GGA-PBEsol predicts that Co4CuIn [F-43m] (spins tetrahedral) has a mean NN distance of 2.492 Å.

r2SCAN meta-GGA predicts that LaFeCN [No. 129] has a unit-cell parameter a of 3.616 Å, a c-axis lattice parameter of 7.453 Å, a mass density of 7.525 g/cm3, a mean NN distance of 1.887 Å, a shortest center-to-vertex distance in the Fe coordination polyhedron of 2.061 Å and a distance from iron to the furthest atom in its first coordination sphere of 2.061 Å.

r2SCAN meta-GGA gives Li7Ag2 [P-31m] an E$_{form}$ of -0.1 eV per atom.

revM11 gives C8O4Se2 [Pnnm] a calculated band-gap energy of 7.2 eV.

DFT-LDA predicts that BaTaAs$_2$ [No. 194] has a density of states within about 0.2 eV of the Fermi energy of 0.517 states/eV per atom.

PET-OMat-S (machine-learned potential) predicts that Ag$_2$HgGeSeTe$_3$ [No. 40] has a Voigt–Reuss–Hill shear modulus of 12.85 GPa, an aggregate Young's modulus Y (VRH) of 34.65 GPa, a maximum phonon frequency at Γ (simulation cell) of 222.6 cm-1, an energy relative to the Cm ordering with 50% unlike pairs of 3.628 meV atom⁻¹, a Poisson's ratio ν$_H$ in the Hill approximation of 0.349 and a polycrystalline longitudinal elastic wave velocity v$_l$ of 2.986 km s⁻¹.

GGA-PBEsol predicts that Lu2AuCu [Pmc21] has an E$_{form}$ of -0.6 eV per atom.

HSE06+BSE gives C2ClNO [P-1] a binding energy E$_b$ of the lowest-energy direct exciton of 4.127 eV and an energy of the lowest optically active exciton of 3.390 eV.

HSE06 hybrid DFT predicts that UO$_3$ [No. 191] has a calculated band-gap energy of 1.8 eV. In experiments on UO3 (Pm-3m), the band gap is 2.17 eV (experimental value quoted from Idriss).

PBEsol+DMFT predicts that FeTa$_2$Ga$_2$ [No. 127] has a largest paramagnetic-state d-shell local moment at long times of 1.832 Bohr magnetons and a maximum instantaneous local moment of a d shell of 2.319 Bohr magnetons.

r2SCAN meta-GGA gives CoPtNi$_2$Si$_4$ [No. 107] (-2.4% biaxial strain in the (001) plane) a density of states within about 0.2 eV of the Fermi energy of 0.293 states/eV per atom, an elastic strain energy of 14.82 meV atom⁻¹ and a mean biaxial stress (tension positive) of -8.722 GPa.

r2SCAN+rVV10 predicts that HgMnF$_6$ [No. 12] has a net magnetic moment μ of 0.4 μB/atom.